DFT results

Task: estimate the DFT-r2SCAN result for Au8Ge in I4/mmm.
Answer: lattice constant a 8.788 Å, lattice constant c 4.106 Å, density 17.26 g/cm³, mean distance to the nearest neighbour 2.912 Å and shortest distance between two atoms 2.909 Å

Task: estimate the PET-OMat-S (machine-learned potential) result for Ca3RhSn3 in C2/m.
Answer: formation energy -0.66 eV/atom

Task: estimate the DFT-HSE06 result for a neutral niobium vacancy defect in Nb2Cs5S4Br9 in Immm (40-atom supercell).
Answer: computed widest gap near the Fermi level 1.409 eV, computed gap between filled and empty levels 1.409 eV, net spin moment of the cell 1 μB and largest spin moment on one atom 0.341 μB

Task: estimate the DFT (LDA) result for a neutral aluminum-on-silver antisite defect (next to 6 Ag, 1 Al and 7 Mg) in AlAg4Mg3 in R-3m (32-atom cell, chemical potentials of the pure elements) (remark: doubtful: it includes the strain energy of another functional's geometry).
Answer: formation energy 0.91 eV

Task: estimate the DFT-r2SCAN result for a film with its surfaces parallel to the (11-20) planes of CoFeMn2 (~7 Å thick, outermost Mn replaced by Ni).
Answer: net magnetic moment 2.26 μB/atom

Q: What does r2SCAN+rVV10 give for a substitutional cadmium impurity at the rhodium site (site 1 of 2) in RhNb in Pmma (1 of 12 replaced)?
A: The density of states within about 0.4 eV of the Fermi level is 0.817 states/eV per atom.

Q: What does DFT-HSE06 give for Br substituting for Cl in a sheet of ScOCl (1 in 8)?
A: The lattice constant a is 3.476 Å, the lattice constant b is 3.951 Å, the height between the outermost atoms is 5.681 Å, the mean distance from the doped site to its 2 nearest neighbours is 2.657 Å and the change in area per atom is 0.271 %.

Q: What does DFT-r2SCAN give for chalcopyrite silver thioaluminate?
A: The volume is 21.2 Å³/atom.
Experiment gives it a volume of 20.80 Å³/atom (diffraction).